First-principles data

## HfIn2S3 (space group P2_1/m)
HSE06 results
ΔE_f: -1.05 eV per atom

## BaCa2MgO8Si2 (space group P-3)
r2SCAN results
elongation of the equilibrium morphology: 1
flatness of the minimum-surface-energy crystal shape: 1.034
largest {hkl} Wulff area fraction: 32 %
Wulff-averaged surface energy: 1.14 J/m²
5 nm particle formation energy: -3.155 eV per atom
sphericity of the Wulff shape: 0.94

## CoW(10-10) surface (space group P6_3/mmc)
RPBE results
DFT-RPBE adsorption energy E_ad of molecularly adsorbed N2: -0.79 eV

## SSe2Sm2 (space group Cmcm)
r2SCAN+rVV10 results
average volume per atom: 25.9 Å³ per atom

## Ca2NbO6Sc (space group P2_1/c)
HSE06 results
theoretical direct gap E_g^dir: 4.91 eV
theoretical band gap with SOC: 4.89 eV

## CdO4V2(210) surface (space group Fd-3m)
r2SCAN results
surface energy per unit area: 1.32 J/m²

## zinc blende AlP, start: r²SCAN
GW (G0W0@r2SCAN) results
theoretical E_g: 2.65 eV
observed: band gap = 2.45 eV (300 K, indirect absorption edge)

## Sb2Sc3Se (space group Immm)
RPBE results
remark: +0.18 eV on another face
adsorption energy of atomic nitrogen at the GGA-RPBE level: 0.38 eV

## TmTaGe (space group P4/nmm)
r2SCAN results
B_0: 120 GPa

## CaMgFe2Ti2(PO4)6 (space group R3), (01-15) surface
r2SCAN+U results
remark: perhaps lowered by a distortion
surface energy per unit area: 0.82 J/m²

## Hf36CuSi17C18 (space group P-6m2)
r2SCAN results
ΔE_f: -0.83 eV per atom

## Al3Pd2Y (space group P6/mmm)
r2SCAN results
ΔE_f: -0.90 eV per atom

## SmIr3P (space group I4mm)
r2SCAN results
average volume per atom: 16.9 Å³ per atom

## H5Li2Ni2(001) surface (space group P4/mmm)
RPBE results
adsorption energy of atomic hydrogen at the GGA-RPBE level: 0.50 eV

## B3Ca4GdO10 (space group Cm)
HSE06 results
theoretical E_g: 6.12 eV

## In4BiTe2 (space group I41/amd), (112) surface
r2SCAN+rVV10 results
surface energy per unit area: 0.35 J/m²